DFT results

| Formula | Symmetry | Functional | Result | measured |
|---|---|---|---|---|
| tetragonal AlCuTe2 | P-4m2, no. 115 | HSE06 hybrid DFT | calculated least direct gap 1.68 eV | AlCuTe2 (I-42d): band gap 2.06 eV |
| tetragonal Ir2CsPS | I4mm, no. 107 | GGA-PBE | volume 22.5 Å³ per atom | - |
| OV⁰ in 3C-SiC with back C at (−2, −0.9, −2)% strain | - | ΔSCF r²SCAN with transition dipole from the orbitals | radiative lifetime 26.2 ns | - |
| monoclinic Pb3As2O8 | C2, no. 5 | HSE06 hybrid DFT | calculated band gap 4.76 eV | - |
| monoclinic Re3Ag2Se6 | C2/c, no. 15 | r2SCAN meta-GGA | calculated band gap 1.27 eV | - |
| orthorhombic CuY2KS4(1 3 0) slab | Cmcm, no. 63 | r²SCAN+rVV10 | ionization potential 4.48 eV | - |
| orthorhombic Ir2Si(0 1 2) slab | Pnma, no. 62 | r2SCAN meta-GGA | surface energy 2.26 J/m² | - |
| chalcopyrite AlCuSe2 | - | HSE06 hybrid DFT | net moment 0.00 μB per atom | - |